Simulation summary

Calculations on cubic BaRaCaTeO6 (F-43m, No. 216) with PBEsol+D3(BJ) yield a ΔEf of -2.56 eV per atom.

With N12, we obtain for tetragonal Cs3AuI2 (I4/mmm, No. 139) a c13 of 2.26 GPa, a c33 of 17.94 GPa, a c44 of 2.51 GPa, a ν (Hill average) of 0.274, a longitudinal acoustic velocity (polycrystalline average) of 1.772 km s⁻¹ and a S-wave velocity of the polycrystalline material of 0.989 km s⁻¹.

With r2SCAN, we obtain for tetragonal Ta2Si (I4/mcm, No. 140) ((001) in-plane biaxial strain of -3%) a unit-cell edge length a of 5.986 Å, a cell length c of 5.204 Å, a mass per unit volume of 13.89 g cm⁻³, an average nearest-neighbor distance of 2.590 Å, a shortest Ta nearest-neighbour distance of 2.590 Å and a maximum distance from Ta to its first-shell neighbors of 3.256 Å. Experiment gives unstrained Ta2Si (C16, I4/mcm) a density of 13.5 g/cm³ (calculated from lattice constants). Experiment gives unstrained Ta2Si (tetragonal, I4/mcm) a = 6.145, c = 5.029 Å.

Calculations on cubic MgZrIrGa (F-43m, No. 216) with PBEsol (remark: without LO-TO splitting) yield a highest optical phonon frequency at Γ of 314 cm⁻¹.

Calculations on orthorhombic Y2Si (Cmcm, No. 63) with r2SCAN yield a mean atomic volume of 26.1 Å³ per atom.

Calculations on cubic Mg2SiSe4 (Fd-3m, No. 227) with OFR2 yield a CBM effective mass of 0.08 m_0.

With HSE06, we obtain for orthorhombic MgSiPSb (I2_12_12_1, No. 24) a mass per unit volume of 3.412 g cm⁻³, an average nearest-neighbor distance of 2.430 Å, a unit-cell edge length a of 5.921 Å, a length of lattice vector b of 6.142 Å, a cell length c of 10.98 Å and an average distance from the Sb site to its 4 nearest neighbors of 2.656 Å.

With r2SCAN, we obtain for tetragonal PbGaAlTe4 (P4/nbm, No. 125) a ΔEf of -0.48 eV per atom.

Calculations on rhombohedral SiGe3 (R3m, No. 160) with LDA yield a mean atomic volume of 21.8 Å³ per atom.

Calculations on monoclinic V10InGa (C2/m, No. 12) ((100) in-plane biaxial strain of +1%) with HSE06 yield a mean atomic volume of 14.0 Å³ per atom.

Calculations on cubic MgAuSb (F-43m, No. 216) with r2SCAN yield a mean atomic volume of 22.6 Å³ per atom.

Calculations on CdZn4S5 (R3m) with HSE06 yield a theoretical band-gap energy of 2.74 eV. As measured, CdZn4S5 (alloy, F-43m) has a band gap of 3.25 eV (film, 190 nm, optical absorption).

Calculations on hexagonal Ta2MoN3 (P-62c, No. 190) with PBEsol (remark: without LO-TO splitting) yield a highest optical phonon frequency at Γ of 677 cm⁻¹.

With HSE03, we obtain for tetragonal GdInAl3 (I4mm, No. 107) (remark: not the ground state) a density of states N(E) averaged over approximately EF ± 0.2 eV of 0.451 states/eV per atom, a spin polarisation of the electronic states near the Fermi level of -0.35 % and a largest on-site spin moment of 7.247 Bohr magnetons.

With GAM, we obtain for rhombohedral NaGeCl3 (R3c, No. 161) ((0001) in-plane biaxial strain of +2.25%) an E(ε) − E(0) of 0.896 meV/atom and an average in-plane stress (tensile positive) of 0.352 GPa.

With PBEsol, we obtain for tetragonal W3TiSi8 (P4/mmm, No. 123) a bulk modulus B0 of 208 GPa.

Calculations on B19 TiAu (Pmma, No. 51) ((100) in-plane biaxial strain of -1%) with HSE06 yield a density of states N(E) averaged over approximately EF ± 0.2 eV of 0.503 states/eV per atom, a spin polarisation of the electronic states near the Fermi level of -16.33 %, a largest on-site spin moment of 1.109 Bohr magnetons, an E(ε) − E(0) of 3.116 meV/atom and an average in-plane stress (tensile positive) of -3.103 GPa. Experiment gives unstrained TiAu (orthorhombic Pmma) an ordered moment of 0.15 μB (for Ti, neutron diffraction).

Calculations on cubic SrBaAgBi (F-43m, No. 216) with PBEsol yield a G_VRH of 18.80 GPa, an E_Hill of 47.49 GPa, a c11 of 60.14 GPa, a c12 of 20.02 GPa, a c44 of 18.01 GPa and a ν (Hill average) of 0.263.

Calculations on orthorhombic TaAlB (Cmcm, No. 63) (constrained to the MoAlB lattice) with PBEsol yield a resistivity ρ at 300 K of 13.6 micro-ohm cm.

Calculations on LaBiFeAlO6 (R3) with PBEsol (remark: not the ground state) yield a lowest optical phonon frequency at Γ (imaginary shown as negative) of 89.02 cm⁻¹.

With HSE06+D3, we obtain for As2S2Se (R-3m) (on the lattice of Sb2S2Se) a theoretical band-gap energy of 0.79 eV. When unstrained As2S2Se (amorphous) is measured, the optical gap is 2.1 eV.

With r2SCAN, we obtain for zinc-blende AlP (F-43m) (+3.6% uniaxial strain along [111], other dimensions held) (remark: without LO-TO splitting) a highest optical phonon frequency at Γ of 425 cm⁻¹. In experiments on unstrained AlP (zincblende, F-43m), the zone-centre TO phonon is 439.4 cm⁻¹ (single crystal).

With MS-B86bl, we obtain for orthorhombic Ni5Al (Cmmm, No. 65) (uniaxial [001] strain of -4.5%) a density of states N(E) averaged over approximately EF ± 0.2 eV of 0.737 states/eV per atom, a spin polarisation of the electronic states near the Fermi level of -45.21 % and a largest on-site spin moment of 0.465 Bohr magnetons.

Calculations on tetragonal RuNiRh (I4mm, No. 107) with r2SCAN yield a mean atomic volume of 12.6 Å³ per atom.